Q: What does PET-OMat-S (machine-learned potential) give for CeLiS₂ (space group R-3m, No. 166)?
A: The volume is 22.2 Å³ per atom.

Task: estimate the PET-OMAD-S (machine-learned potential) result for CuMgP (space group P4/nmm, No. 129).
Answer: shear modulus (Hill average) 50.88 GPa, Young's modulus (Hill average) 129.2 GPa, elastic constant C11 177.2 GPa, elastic constant C12 29.97 GPa, elastic constant C13 64.21 GPa and elastic constant C33 171.1 GPa

Q: What does DFT-r2SCAN give for InAgCu₃ (space group Cm, No. 8) (at 20 gigapascals)?
A: The lowest optical phonon at the zone centre (negative if imaginary) is 128.7 cm⁻¹.

Q: What does DFT-r2SCAN give for Na₂RbCs₃Sb₂ (space group P3m1, No. 156) (remark: doubtful)?
A: The hole mass (harmonic mean over directions) is 0.939 m_e.

Q: What does DFT-r2SCAN give for rutile-type ZrO2 (space group P42/mnm)?
A: The lowest optical phonon at the zone centre (negative if imaginary) is 118.7 cm⁻¹.

Task: estimate the TASK result for BeO (space group I4/m, No. 87).
Answer: computed band gap 9.14 eV
As measured, BeO (P63mc) has a band gap of 10.6 eV.

Task: estimate the HSE06+D3 result for GeIBr2 (space group C2/m) (at 8 GPa).
Answer: lattice constant a 6.326 Å, lattice constant b 10.60 Å, lattice constant c 6.868 Å, density 5.504 g/cm³, mean distance to the nearest neighbour 2.312 Å and shortest distance from I to its first shell of neighbours 2.449 Å

Q: What does DFT-r2SCAN give for Al₂TaTi₅C₄ (space group P-3m1, No. 164)?
A: The formation energy is -0.90 eV per atom.

Q: What does DFT-PBEsol give for CoGa2Se4 (space group I-42m) (on the lattice of MnGa2Se4)?
A: The highest zone-centre vibration of the computed cell is 269.0 cm⁻¹ and the largest spin moment on one atom is 2.058 μB.

Task: estimate the vdW-DF-C09 result for LaAuO2 (space group R-3m) (at 8 GPa).
Answer: computed band gap 2.56 eV

Q: What does DFT-PBEsol give for Mg4NiRh (space group Cmmm) (-2% biaxial strain in the (010) plane)?
A: The volume is 16.3 Å³ per atom.

Task: estimate the DFT-r2SCAN result for RbCN (space group Pmmn) (on the lattice of KCN).
Answer: lowest optical phonon at the zone centre (negative if imaginary) 15.73 cm⁻¹, mean electronic relative permittivity 2.176 and long-wavelength refractive index (mean over directions) 1.475

Q: What does MACE-MPA-0 (machine-learned potential) give for Ru₃Ti₅ (space group P4/mmm, No. 123)?
A: The elastic constant C44 is 64.85 GPa, the Poisson's ratio (Hill average) is 0.308, the longitudinal speed of sound in a polycrystal is 6.317 km/s, the transverse speed of sound in a polycrystal is 3.325 km/s and the elastic Debye temperature is 449.2 K.

Task: estimate the MACE-MPA-0 (machine-learned potential) result for TlRuBa₂O₆ (space group Fm-3m, No. 225) (remark: not the ground state).
Answer: volume 15.2 Å³ per atom

Task: estimate the DFT (LDA) result for P₂Se (space group P2₁/m, No. 11) (biaxial ε_∥ = -0.75%, (001) plane).
Answer: volume 19.4 Å³ per atom

Task: estimate the DFT-r2SCAN result for Sn2Cd2Se3Te (space group Pm) (on the lattice of Zn2Cd2Se3Te).
Answer: density of states within about 0.2 eV of the Fermi level 0.037 states/eV per atom

Task: estimate the r2SCAN+D3(BJ) result for Ag₂TeCl₆ (space group R-3, No. 148).
Answer: volume 25.2 Å³ per atom

Q: What does DFT (LDA) give for Al₃P₂As (space group Imm2, No. 44) (biaxial ε_∥ = -0.8%, (001) plane)?
A: The volume is 20.7 Å³ per atom.

Q: What does optB88-vdW give for PtAu3 (space group C2/m) (+2.4% biaxial strain in the (001) plane) (remark: without LO-TO splitting)?
A: The highest zone-center phonon is 163 cm⁻¹.

Q: What does MACE-MPA-0 (machine-learned potential) give for Pb3Cd2S3Te2 (space group R3m)?
A: The volume is 27.6 Å³ per atom.

Task: estimate the DFT (LDA) result for AuTi₃N (space group Pm-3m, No. 221).
Answer: density of states within about 0.2 eV of the Fermi level 1.124 states/eV per atom and largest spin moment on one atom 0.000 μB

Task: estimate the DFT-HSE06 result for ordered In₀.₄Sc₀.₆N (space group C2/m, No. 12) (at the lattice parameters of Y₂Sc₃N₅).
Answer: computed band gap 2.25 eV

Task: estimate the DFT-r2SCAN result for InLi₂CaS₄ (space group I-42m, No. 121).
Answer: density of states within about 0.2 eV of the Fermi level 0.847 states/eV per atom

Q: What does revM11 give for CH₃Cl (space group Cmc2₁, No. 36) (at 3 gigapascals)?
A: The computed band gap is 13.03 eV.

Q: What does B1WC give for InCsBr₂ (space group R-3m, No. 166) (biaxial ε_∥ = +0.75%, (0001) plane)?
A: The volume is 40.6 Å³ per atom.

Q: What does DFT-PBEsol give for BiBa₂Li₂As (space group P-6m2, No. 187) (remark: doubtful)?
A: The mean electronic relative permittivity is 11.29, the lattice thermal conductivity along the c axis at 300 K is 1.072 W/(m K) and the long-wavelength refractive index (mean over directions) is 3.359.

Q: What does WC give for AlAuScLi (space group F-43m, No. 216)?
A: The electron effective mass is 0.80 electron masses.

Task: estimate the MS1 result for AuS (space group C2/m, No. 12).
Answer: computed band gap 0.88 eV

Q: What does mTASK give for Zn₃SSeTe (space group Imm2, No. 44)?
A: The computed smallest direct gap is 2.679 eV.

Q: What does DFT-r2SCAN give for Al₅PAs₂Sb₂ (space group R3m, No. 160)?
A: The density is 3.730 g/cm³, the mean distance to the nearest neighbour is 2.476 Å, the lattice constant a is 4.125 Å, the lattice constant c is 50.69 Å and the mean distance from the Al site to its 4 nearest neighbours is 2.531 Å.

Q: What does DD-PBE0 give for γ-GaSe?
A: The computed band gap is 1.70 eV.
When GaSe (R3m) is measured, the band gap is 2.1 eV (Photoluminescence).

Task: estimate the DFT-r2SCAN result for hexagonal perovskite Ta₄Ba₅O₁₅ (biaxial ε_∥ = +2%, (0001) plane).
Answer: energy relative to the unstrained cell 9.744 meV/atom and mean in-plane stress, positive in tension 5.255 GPa